Calculated properties

[PBEsol] rhombohedral MgZn3O4 [R-3m], pressure: 2 GPa (remark: without LO-TO splitting): highest phonon wavenumber at q = 0 (without LO–TO splitting) = 585 cm^-1
[TPSS] cubic V6PtSi [Pm-3] (remark: doubtful: it includes the strain energy of another functional's geometry): ΔEf = -0.45 eV atom⁻¹
[PBEsol] trigonal Al3BN3P [P3m1], lattice fixed to that of Ga3BN3P (remark: without LO-TO splitting): highest phonon wavenumber at q = 0 (without LO–TO splitting) = 858 cm^-1
[r2SCAN] tetragonal CuZn3 [I4/mmm]: phonon-limited in-plane resistivity ρab at 300 K = 3.926 micro-ohm cm, c-axis ρe-ph at 300 K = 4.195 micro-ohm cm, EPC constant λ = 0.280, conduction-electron mean free path at 300 K = 23.35 nm
[PBEsol] tetragonal InAl2N3 [I-4m2], pressure: 5 GPa (remark: without LO-TO splitting): highest phonon wavenumber at q = 0 (without LO–TO splitting) = 736 cm^-1
[r2SCAN] orthorhombic MgZn2Sn3O6 [Fmm2]: Zn–neighbour distance averaged over the 4 closest atoms = 2.080 Å
[r2SCAN] rhombohedral zinc silicon nitride [R-3m], under uniaxial strain of -0.5% in the [11-20] direction: ΔE vs. the undeformed cell = 0.334 meV atom⁻¹, uniaxial stress σ (positive in tension) = -2.412 GPa
[BEEF-vdW] GaAl2As2Sb [Imm2], +3.6% biaxial strain in the (010) plane, other dimensions held: ΔE vs. the undeformed cell = 26.94 meV atom⁻¹, ⟨σ∥⟩ (tension positive) = 4.320 GPa
[r2SCAN] vacancy-ordered double perovskite rubidium hexachloroplumbate [Fm-3m], lattice fixed to that of Rb2PoCl6: mean nearest-neighbour (NN) spacing = 2.797 Å, avg. NN distance at the Pb site (6 neighbors) = 2.544 Å
[AM05] trigonal Ir2CoAl3 [P-3m1]: volume = 12.7 Å^3/atom
[PBEsol] orthorhombic carbon diselenide [C2221]: volume = 20.2 Å^3/atom
[r2SCAN] Cd2AlAsN4 [Pmn21]: maximum zone-centre vibrational frequency of the computational cell = 835.8 cm^-1
[HSE06] dhcp copper (remark: doubtful): mean Fermi velocity ⟨vF⟩ = 14.02 10⁵ m/s
[r2SCAN] orthorhombic disilicon dinitride oxide [Cmc21]: relative permittivity εr (electronic contribution, averaged over directions) = 3.194, static refractive index n(0) averaged over directions = 1.787 [experimental value: refractive index = 1.74 (at 589 nm, least principal value)]
[PBEsol] Na2InAlSeS3 [P1]: bulk modulus = 30 GPa
[r2SCAN] Li2NaTaS4 [P-42m], +1.5% biaxial strain in the (001) plane: strain perpendicular to the (001) plane = -0.163 %
[optB88-vdW] orthorhombic TaW2MoAs4 [Pmm2]: computed VBM–CBM gap = 0.00 eV
[rVV10] Bi2STeCl2 [P3m1], -1% uniaxial strain along [0001]: ΔE vs. the undeformed cell = 0.202 meV atom⁻¹, uniaxial stress σ (positive in tension) = -0.210 GPa
[OFR2] hexagonal Hf4AgSnN2 [P-6m2]: volume = 16.0 Å^3/atom
[SOGGA11] tetragonal CaRuGa2 [P4/mmm]: elastic Debye temperature θD = 339.8 K
[HSE06] tetragonal zirconium germanate [I41/a], -1.6% (100) biaxial strain: computed VBM–CBM gap = 5.82 eV
[DD-RSH-CAM] tetragonal CuAlSnSe4 [I-4], ε_biax = +2% in the (001) plane, all other strains zero: computed VBM–CBM gap = 2.23 eV [experimental value: unstrained CuAlSnSe4 (tetragonal): band gap = 1.9 eV]
[r2SCAN+D3(BJ)] monoclinic Lu2HfZrN2O4 [C2]: volume = 12.8 Å^3/atom
[LDA] monoclinic Rb2ZrClI3Br2 [Cm], [001] axis strained by +3%, remaining dimensions unchanged: ΔE vs. the undeformed cell = 2.429 meV atom⁻¹, uniaxial stress σ (positive in tension) = 0.766 GPa